DFT results

According to r2SCAN meta-GGA, KCdPO$_4$ [I$\bar{4}$, no. 82] has a minimum optical phonon frequency ω$_{min}$ at the Γ point (imaginary modes negative) of 36.38 cm^-1, a mean clamped-ion dielectric constant of 2.379, a long-wavelength index of refraction (isotropic average) of 1.542 and a n$_e$ − n$_o$ of -0.011.
According to evGW0@r2SCAN, MgGa$_2$SiN$_4$ [I$\bar{4}$2m, no. 121] (at 3 GPa) has a computed direct band gap of 5.130 eV.
According to DFT (PBEsol), CsSnTeS$_2$ [P1, no. 1] has an effective mass of electrons of 0.73 m0.
According to r2SCAN meta-GGA, Lu$_2$TiO$_5$ [C2/c, no. 15] has an average volume per atom of 12.5 Å^3/atom.
At the PET-OMat-S+D3(BJ) (machine-learned potential) level, 2H-SnS$_2$ (+1.6% uniaxial strain along [11-20]) shows a strain energy E$_s$ of 1.965 meV atom⁻¹ and a uniaxial stress (+ tensile, − compressive) of 1.659 GPa.
According to PET-MAD-S 1.6 (machine-learned potential), Pd$_9$MgZn$_2$ [P$\bar{3}$m1, no. 164] has an incompressibility of 140 GPa.
According to r2SCAN meta-GGA, SnGeO$_4$ [I$\bar{4}$m2, no. 119] (at 5 GPa) has a unit-cell parameter a of 3.834 angstrom, a lattice constant c of 9.581 angstrom, a ρ$_{calc}$ of 6.022 g/cm3, a nearest-neighbor distance averaged over all atoms of 1.906 angstrom, a minimum first-shell distance around O of 1.853 angstrom and a maximum first-shell bond length around oxygen of 2.083 angstrom.
At the HSE06 hybrid DFT level, Ti$_6$NbAlC$_4$ [P$\bar{6}$m2, no. 187] shows an average volume per atom of 12.7 Å^3/atom.
According to r2SCAN meta-GGA, HfSeH$_2$ [Pmn2$_1$, no. 31] (-2% uniaxial strain along [100]) has an average volume per atom of 11.8 Å^3/atom.
At the r2SCAN meta-GGA level, ZrGa$_2$ [P6/mmm, no. 191] (+4.5% shear strain between [0001] and [11-20]) (remark: doubtful) shows an avg. Fermi velocity v$_F$ of 4.697 10⁵ m/s.
At the DFT (PBEsol) level, KSrRhF6 [P312] (remark: without LO-TO splitting) shows a highest-frequency Γ mode without LO–TO splitting of 523 cm^-1.
At the r2SCAN meta-GGA level, Mg$_2$CuGaSe$_4$ [I$\bar{4}$2m, no. 121] shows a static relative permittivity of 8.5.
According to r2SCAN meta-GGA, Mg$_4$Zn$_3$O$_7$ [I4/mmm, no. 139] (-1.5% biaxial strain in the (001) plane) has an ε$_{zz}$ (z normal to the (001) plane) of 1.380 %.
At the PET-OMAD-S (machine-learned potential) level, Cd$_3$Zn$_2$STe$_4$ [Imm2, no. 44] shows an enthalpy of formation of -0.42 eV atom⁻¹.
According to r2SCAN meta-GGA, TaPtAl [F$\bar{4}$3m, no. 216] (-3.6% uniaxial strain along [110]) has a ρ$_{calc}$ of 12.35 g/cm3, a nearest-neighbor distance averaged over all atoms of 2.583 angstrom, a minimum first-shell distance around Ta of 2.586 angstrom, a maximum first-shell bond length around tantalum of 2.620 angstrom and a mean strain normal to the load axis of 1.151 %.
At the DFT (PBEsol) level, BaLuPd$_2$P$_2$ [P$\bar{3}$m1, no. 164] (on the lattice of BaLaPd2P2) shows a computed band gap of 0.00 eV.
At the HSE06 hybrid DFT level, Pb$_4$HgZnTe$_6$ [P3m1, no. 156] shows an enthalpy of formation of -0.31 eV atom⁻¹.
According to CHGNet 0.3.0 (machine-learned potential), Pd$_2$Cl$_5$F$_3$ [Cm, no. 8] (-1.2% biaxial strain in the (001) plane) has an average volume per atom of 21.0 Å^3/atom.
Experiment gives unstrained HfO2 (P21/c) a volume of 11.53 Å³/atom (diffraction). According to r2SCAN meta-GGA, o-HfO$_2$ [Pca2$_1$, no. 29] (-1% biaxial strain in the (001) plane) has an average volume per atom of 11.0 Å^3/atom.
According to DFT (PBEsol), In$_2$Ga$_2$AsP$_3$ [R3m, no. 160] (at 2 GPa) (remark: without LO-TO splitting) has a highest-frequency Γ mode without LO–TO splitting of 473 cm^-1.
According to r2SCAN meta-GGA, La$_2$Br$_4$ICl [Amm2, no. 38] (remark: without LO-TO splitting) has a highest-frequency Γ mode without LO–TO splitting of 214 cm^-1.
According to PET-OMat-S (machine-learned potential), MgPb$_2$Se$_3$ [P$\bar{3}$m1, no. 164] (-2.4% biaxial strain in the (0001) plane) has an average volume per atom of 26.2 Å^3/atom.
According to SG4, Al$_3$Se$_2$S$_2$ [C2/m, no. 12] has a density of states N(E) averaged over approximately E$_F$ ± 0.4 eV of 0.194 states/eV per atom.
At the HISS level, AlB2-type CrB$_2$ (+0.75% shear strain between [1-100] and [11-20]) shows a minimum optical phonon frequency ω$_{min}$ at the Γ point (imaginary modes negative) of 446.8 cm^-1.